Calculated properties

ordered BCl1.5I1.5 (P-6, hexagonal)
functional: HSE06+D3
lowest ω_opt(Γ) (< 0 if imaginary): 23.55 1/cm

tantalum(IV) fluoride (TaF4) (I4/mmm, tetragonal), -3% biaxial strain in the (001) plane, other dimensions held
functional: r²SCAN+D3(BJ)
lowest ω_opt(Γ) (< 0 if imaginary): 113.9 1/cm

As2BaMg2O8 (R-3, rhombohedral), at 1.5 GPa
functional: DFT (r2SCAN)
low-frequency dielectric constant: 9.2

Ti2CoRuPt2Al2 (C222)
functional: HISS
density of electronic states g(E) within roughly 0.4 eV on either side of the Fermi level: 0.177 states/eV per atom
degree of spin polarisation around E_F: 22.18 %
largest local magnetic moment (spin contribution): 1.875 Bohr magnetons

Al4S4TeSe (Cm), -4.5% biaxial strain in the (100) plane, other dimensions held
functional: HSE06+D3(BJ)
calculated smallest valence-to-conduction band gap at the same k-point: 1.577 eV
E_strained − E_unstrained: 52.27 meV per atom
half-trace of the in-plane stress tensor (compression negative): -9.773 GPa

Mg5Pd (P-62m, hexagonal)
functional: DFT (PBEsol)
volume: 19.2 A^3/atom

AsHf2Ti2 (P-3m1, trigonal)
functional: HSEsol
volume: 19.3 A^3/atom

Al4AsNP2 (Amm2, orthorhombic)
functional: GFN1-xTB (tight binding)
modulus of rigidity (Hill average): 31.40 GPa
Young's modulus (Voigt–Reuss–Hill average): 82.02 GPa
isotropic Poisson ratio (VRH): 0.306
empirical Vickers hardness estimate: 4.741 GPa
polycrystalline longitudinal elastic wave velocity v_l: 6.334 km s⁻¹
polycrystalline shear wave velocity: 3.348 km s⁻¹

Cs3KAuI2Cl (Pm)
functional: DFT (PBEsol)
bulk elastic modulus: 11 GPa

ordered Ga0.25Al0.75N (Amm2, orthorhombic), -1.5% biaxial strain in the (001) plane
functional: HSEsol
calculated smallest valence-to-conduction band gap at the same k-point: 4.464 eV
measured: Ga0.25Al0.75N (alloy, wurtzite, P63mc): band gap = 5.25 eV (film, 300 K, deep-UV photoluminescence)

Al2AsBi3GaIn (Pm, monoclinic)
functional: PET-MAD-S 1.6 (machine-learned potential)
lowest ω_opt(Γ) (< 0 if imaginary): 27.85 1/cm

Al4TaTi2 (I4/mmm, tetragonal)
functional: PET-MAD-S 1.6 (machine-learned potential)
bulk elastic modulus: 119 GPa

Ag2TaAsO6 (P-1)
functional: TASK
effective mass of electrons: 0.66 m₀

La4SeO (Cm)
functional: DFT (r2SCAN)
formation energy per atom: -1.54 eV per atom

AlTiW (Cmcm, orthorhombic)
functional: DFT (PBEsol)
polycrystalline longitudinal elastic wave velocity v_l: 5.419 km s⁻¹
polycrystalline shear wave velocity: 2.819 km s⁻¹
θ_D^el: 377.4 K

MoN2Ta3 (P3m1, trigonal)
functional: DFT (r2SCAN)
out-of-plane (c-axis) ρλ product: 13.06 10⁻¹⁶ Ω m²